r2SCAN meta-GGA run on Cr4AlCuS8 (F-43m), under biaxial strain of -0.75% in the (001) plane finished: largest spin moment on one atom = 2.750 μB; vs lab value: unstrained Cr4AlCuS8 (F-43m): ordered moment = 2.2 μB (for Cr, 2 K, powder neutron diffraction)
r2SCAN meta-GGA run on strontium peroxide (I4/mmm), at the lattice parameters of SrN2 finished: lowest optical phonon at the zone centre (negative if imaginary) = -192.2 cm⁻¹
DFT-LDA run on CoNi2B3 (C2/m), at 6 GPa finished: density of states within about 0.4 eV of the Fermi level = 0.363 states/eV per atom
GGA-PBE run on CSi3 (P-4m2) finished: density of states within about 0.2 eV of the Fermi level = 0.112 states/eV per atom
HSE06@PBE run on ZnCd2PbSe4 (P3m1), at p = 6 GPa finished: computed smallest direct gap = 1.870 eV
GGA-PBE run on Zr2PbCaO6 (Pmm2), at p = 2.5 GPa finished: lattice constant a = 4.081 Å, lattice constant b = 8.202 Å, lattice constant c = 4.308 Å, density = 6.054 g/cm³, mean distance to the nearest neighbour = 2.116 Å, mean distance from the Ca site to its 8 nearest neighbours = 2.654 Å
PW91 run on LaAlO3 (P3m1) finished: electron effective mass = 0.40 electron masses
PET-OMat-S (machine-learned potential) run on Ti2CN (R-3m) finished: volume = 9.9 Å³ per atom